First-principles data

GeSi₂C₃ (P3m1); r2SCAN; volume per atom: 11 Å³ per atom
L12 CrPd3 (Pm-3m); PBEsol (remark: not the ground state); lowest optical-branch frequency at the BZ center (negative for an imaginary mode): 150.4 cm⁻¹
HgZn5S4Te2 (R3), +3% shear strain between [11-20] and [0001]; SCAN0; calculated minimum direct band gap: 2.313 eV
rhombohedral Sb (R-3m), -1.5% biaxial strain in the (10-10) plane; HSE06; DOS within ~0.2 eV of EF: 0.051 states/eV per atom; strain-induced change in total energy: 2.722 meV atom⁻¹; avg. in-plane stress (+ = tension): -0.884 GPa
Sc3Zn2Cd (P4/mmm); SevenNet-0 (machine-learned potential); GH: 13.98 GPa; Young's modulus (Voigt–Reuss–Hill average): 39.28 GPa; C11: 80.23 GPa; C12: 61.03 GPa; C13: 64.24 GPa; C33: 80.73 GPa
Ba₄N₂HBr (R-3m), biaxially strained by -1.5% in the (0001) plane; r2SCAN; lattice constant a: 4.015 Å; c lattice constant: 44.91 Å; D_calc: 5.229 g/cc; mean nearest-neighbour (NN) spacing: 2.877 Å; shortest Br–neighbor distance in the first coordination shell: 3.442 Å; longest Br bond length in the first coordination shell: 3.442 Å
Ca₂Cu₂BiAs (P-6m2); PET-OMAD-S (machine-learned potential) (remark: without LO-TO splitting); top zone-centre optical mode: 225 cm⁻¹
MgYZnGe₂ (P3m1); HSE06 (remark: without LO-TO splitting); top zone-centre optical mode: 273 cm⁻¹
Ni6GeSi2 (P-62m); SevenNet-0 (machine-learned potential); compression modulus: 183 GPa
TaRe₃ (P4/nmm); PBEsol; volume per atom: 15 Å³ per atom
hexagonal dilithium peroxide, biaxially strained by +0.8% in the (0001) plane; DD-RSH-CAM; calculated VBM–CBM gap: 7.0 eV [lab value: unstrained LiO (P63/mmc): optical gap = 3.0 eV (powder, 295 K, UV/Vis diffuse reflectance)]
Fe₂As₂O₇ (C2/m); HSE06 (remark: doubtful: it relaxed to a cell whose proportions differ from the given one's by over 8%); volume per atom: 12 Å³ per atom
LaBr₂I (R-3m); r2SCAN+D3(BJ); D_calc: 5.184 g/cc; mean nearest-neighbour (NN) spacing: 3.166 Å; lattice constant a: 5.217 Å; c lattice constant: 34.70 Å; avg. 1NN shell distance (Br site): 3.281 Å
gallium orthotantalate (Cmmm), under uniaxial strain of +3% in the [100] direction, other dimensions fixed; GW (G0W0 from PBE); calculated minimum direct band gap: 3.305 eV
ZrMo₂N₃ (P-6m2); r2SCAN+SOC; ΔHf: -0.7 eV per atom
K₂NiF₂Br₂ (C2/m); HSE06; volume per atom: 23 Å³ per atom